Within PET-OMat-S (machine-learned potential), CuCoPtNi (Pmmm) (-1.5% biaxial strain in the (100) plane) is found to have an E_strain of 3.788 meV atom⁻¹ and a mean in-plane normal stress in the tension-positive convention of -3.337 GPa.

cubic Laves phase ZrNi2 was studied in r²SCAN, where its volume equals 13.8 Å^3/atom. When it is measured, the volume is 13.78 Å³/atom (diffraction).

MgCd2SeTe2 (#156) was studied in r²SCAN, where its volume equals 32.4 Å^3/atom.

Within LDA, γ-Nb4N3 (I4/mmm) is found to have an electronic density of states near the Fermi level (within about 0.2 eV) of 0.405 states/eV per atom.

BST50 (#38) ((001) biaxial strain, ε = -2.4%) was studied in PBEsol, where its volume equals 11.8 Å^3/atom.

Within SevenNet-l3i5 (machine-learned potential), La2SnO4 (#139) is found to have a volume of 17.8 Å^3/atom.

CdMn2O3 (C2/m) (spins ferromagnetic) was studied in LDA, where its magnetic moment per atom equals 1.65 Bohr magnetons per atom.

Cd2Zn6S5Se3 (#156) was studied in PBEsol, where its direction-averaged hole mass m_h (harmonic mean) equals 0.374 m0.

ordered Ge0.625Si0.375 (#156) was studied in GFN1-xTB (tight binding), where its volume equals 23.4 Å^3/atom.

Within PBE0+D3(BJ)-ATM, ordered Hg0.8Zn0.2S (#160) ((10-10) biaxial strain, ε = -2.4%) is found to have a theoretical band gap E_g of 1.24 eV.

Sr2MnReBi4 (#119) was studied in PET-OMat-S (machine-learned potential), where its formation energy per atom equals -0.07 eV atom⁻¹.

Within PBEsol, Hf2TaGeO8 (#25) (pressurized to 6 GPa) is found to have a longest O bond length in the first coordination shell of 2.618 angstrom and a volumetric change of -3.124 %.

Within PBEsol, gallium antimonide (#166) (pressurized to 2 GPa) is found to have an electronic density of states near the Fermi level (within about 0.2 eV) of 0.502 states/eV per atom, a Fermi-surface average of v_F of 13.30 10⁵ m/s, a C11 of 84.04 GPa, a C12 of 65.38 GPa, a C13 of 53.82 GPa and a C33 of 89.92 GPa.

Cd4Pd3AuPb4 (C222) was studied in PBE, where its electronic density of states near the Fermi level (within about 0.4 eV) equals 0.425 states/eV per atom.

GaAl2BN4 (#40) was studied in PBE, where its volume equals 9.6 Å^3/atom.

InScNP (#156) was studied in PET-OMAD-S (machine-learned potential) (remark: without LO-TO splitting), where its highest-frequency Γ mode without LO–TO splitting equals 466 1/cm.

TiNbO4 (#65) (-3% (100) biaxial strain, out-of-plane dimension fixed) was studied in PBEsol, where its average nearest-neighbor distance equals 1.930 angstrom, its min. Ti–1NN distance equals 1.898 angstrom and its longest Ti bond length in the first coordination shell equals 1.949 angstrom.

Pb3Si7 (#119) was studied in LAK, where its electronic density of states near the Fermi level (within about 0.2 eV) equals 0.312 states/eV per atom.

Within PBEsol, Ta3VO10 (#38) ((001) biaxial strain, ε = +0.8%) (remark: doubtful) is found to have an electron effective mass of 1.24 m0.

Ga4AlP5 (R3m) (-2.25% biaxial strain in the (0001) plane) was studied in PET-OMat-S (machine-learned potential), where its E_strain equals 12.22 meV atom⁻¹ and its mean in-plane normal stress in the tension-positive convention equals -4.322 GPa.

magnesium tin nitride (#160) was studied in r²SCAN (remark: doubtful), where its formation energy per atom equals -0.40 eV atom⁻¹.

sphalerite zinc telluride was studied in PBE (remark: without LO-TO splitting), where its highest-frequency Γ mode without LO–TO splitting equals 167 1/cm. In experiments on it, the highest zone-centre phonon is 177 cm⁻¹ (zinc blende, single crystal, 300 K, off-resonance Raman).

Within PBE, ilmenite-type manganese metastannate (#148) (remark: doubtful: the gap is so narrow that the bands may be crossed or inverted) is found to have a theoretical lowest direct band-gap energy E_dir of 0.095 eV.

CaSc2Ge2 (P4mm) (on the lattice of CaSc2Si2) was studied in PBE (remark: doubtful: the gap is so narrow that the bands may be crossed or inverted), where its theoretical lowest direct band-gap energy E_dir equals 0.570 eV.